{"compound": "Sr2IrSiSe6", "space_group": "No. 65", "method": "r²SCAN", "formation energy per atom [eV/atom]": -0.9}
{"compound": "RuS2", "space_group": "Pnnm", "method": "r2SCAN+rVV10", "formation energy per atom [eV/atom]": -0.7, "expt.": "RuS2 (Pa-3): formation enthalpy -206 kJ/mol"}
{"compound": "Nd3Mn3Fe8B4", "space_group": "No. 191", "method": "r²SCAN", "formation energy per atom [eV/atom]": -0.1}
{"compound": "ZnBe2Te3", "space_group": "Cmc21", "method": "r2SCAN+rVV10", "formation energy per atom [eV/atom]": -0.5}
{"compound": "Ti4Cr2Ge5", "space_group": "No. 72", "method": "r²SCAN", "formation energy per atom [eV/atom]": -0.5}
{"compound": "CoWO3(SeO4)", "space_group": "Pmn21", "method": "r2SCAN+U+rVV10", "formation energy per atom [eV/atom]": -1.4}
{"compound": "VWSi2", "space_group": "No. 6", "method": "GGA-PBEsol", "formation energy per atom [eV/atom]": -0.4}
{"compound": "ZnTiSb2O6", "space_group": "No. 122", "method": "r2SCAN+rVV10", "formation energy per atom [eV/atom]": -2.0}
{"compound": "Be2CO4", "space_group": "No. 122", "method": "r²SCAN", "formation energy per atom [eV/atom]": -2.1}
{"compound": "V3Ni2Si", "space_group": "No. 227", "system": "spin-restricted", "method": "r²SCAN", "formation energy per atom [eV/atom]": -0.3}
{"compound": "TaFeRuAl", "space_group": "No. 216", "method": "r2SCAN+rVV10", "formation energy per atom [eV/atom]": -0.5}
{"compound": "ScZrN", "space_group": "P3m1", "method": "r²SCAN", "formation energy per atom [eV/atom]": -1.4}
{"compound": "La2BN3", "space_group": "No. 59", "method": "r²SCAN", "formation energy per atom [eV/atom]": -1.5}
{"compound": "BaNi2SiO6", "space_group": "No. 8", "method": "r2SCAN+U", "formation energy per atom [eV/atom]": -2.1}
{"compound": "La5Si3O", "space_group": "No. 140", "method": "r²SCAN", "formation energy per atom [eV/atom]": -1.3}
{"compound": "ScMg2Si2", "space_group": "No. 164", "method": "r²SCAN", "formation energy per atom [eV/atom]": -0.3}
{"compound": "Fe2Al2Si3", "space_group": "P63/mmc", "method": "r²SCAN", "formation energy per atom [eV/atom]": -0.1}
{"compound": "MgHf2Ta2C2", "space_group": "No. 139", "method": "r²SCAN", "formation energy per atom [eV/atom]": -0.6}
{"compound": "TiNbMn4", "space_group": "No. 186", "method": "r²SCAN", "formation energy per atom [eV/atom]": -0.1}
{"compound": "Al2TeS5", "space_group": "C2/m", "method": "r2SCAN+rVV10", "formation energy per atom [eV/atom]": -0.8}
{"compound": "Ga2GeO5", "space_group": "No. 63", "method": "r²SCAN", "formation energy per atom [eV/atom]": -1.9}
{"compound": "RhGa3", "space_group": "No. 63", "method": "r²SCAN", "formation energy per atom [eV/atom]": -0.4, "expt.": "RhGa3 (P42/mnm): formation enthalpy -179 kJ/mol, or -0.465 eV per atom (by direct synthesis calorimetry)"}
{"compound": "Pd4H3", "space_group": "No. 221", "method": "r²SCAN", "formation energy per atom [eV/atom]": -0.1}
{"compound": "K2Ba2GaGe2", "space_group": "No. 63", "method": "r²SCAN", "formation energy per atom [eV/atom]": -0.4}
{"compound": "InRuO3", "space_group": "C2/c", "method": "r²SCAN", "formation energy per atom [eV/atom]": -1.3}
{"compound": "Co2Ni6Cu2H5", "space_group": "No. 166", "method": "r²SCAN", "formation energy per atom [eV/atom]": 0.0}
{"compound": "BaNiTe3", "space_group": "No. 12", "method": "r²SCAN", "formation energy per atom [eV/atom]": -0.9}
{"compound": "Mn13Ir7", "space_group": "No. 83", "method": "r²SCAN", "formation energy per atom [eV/atom]": -0.4}
{"compound": "ZnTaN2", "space_group": "No. 51", "method": "r²SCAN", "formation energy per atom [eV/atom]": -0.7}
{"compound": "Y2MoN3", "space_group": "No. 12", "method": "r²SCAN", "formation energy per atom [eV/atom]": -1.4}
{"compound": "SrMo2O7", "space_group": "No. 1", "system": "spin-restricted", "method": "r²SCAN", "formation energy per atom [eV/atom]": -2.5}
{"compound": "SrHgSn", "space_group": "No. 216", "method": "r2SCAN+rVV10", "formation energy per atom [eV/atom]": -0.6}